{"formula": "Ag12RuO4(PO4)3", "sg": "F23", "xc": "DFT-r2SCAN", "volume [Å³ per atom]": 13.9}
{"formula": "ordered K0.25Na0.75Ge3P3", "sg": "P4/m", "xc": "r²SCAN+rVV10", "volume [Å³ per atom]": 22.4}
{"formula": "ordered Hf0.5Ti0.5Se1.5S0.5", "sg": "Pm", "xc": "DFT-HSE06", "energy of formation [eV per atom]": -1.44}
{"formula": "ordered Hf1.5ZrTi0.5C2N(001) slab", "sg": "Pmma", "case": "slab: large", "xc": "DFT-r2SCAN", "adsorption energy of CO by r2SCAN [eV]": -0.52}
{"formula": "BAs", "sg": "P-6m2", "xc": "DFT-HSE06", "net moment [μB per atom]": 0.00}
{"formula": "Ac8Rh3Pd21", "sg": "P4/mmm", "xc": "DFT-r2SCAN", "remark": "the magnetic order is undecided", "net moment [μB per atom]": 0.05}
{"formula": "Na2Y7", "sg": "P-3m1", "xc": "r²SCAN+rVV10", "volume [Å³ per atom]": 33.9}
{"formula": "CaAl3", "sg": "P63/mmc", "xc": "DFT-r2SCAN", "bulk modulus [GPa]": 63}
{"formula": "ordered Rb0.5Na0.5AlSi", "sg": "Pmma", "xc": "DFT-r2SCAN", "energy of formation [eV per atom]": -0.12}
{"formula": "X2-Y2SiO5", "xc": "DFT-r2SCAN", "volume [Å³ per atom]": 13.4, "expt.": "volume 13.83 Å³/atom (diffraction)"}
{"formula": "SrMgO2", "sg": "P4/mmm", "xc": "r²SCAN+U", "volume [Å³ per atom]": 13.9}
{"formula": "Sr2CuO2I2", "sg": "P4/mnc", "xc": "r²SCAN+U+rVV10", "calculated band gap [eV]": 1.08}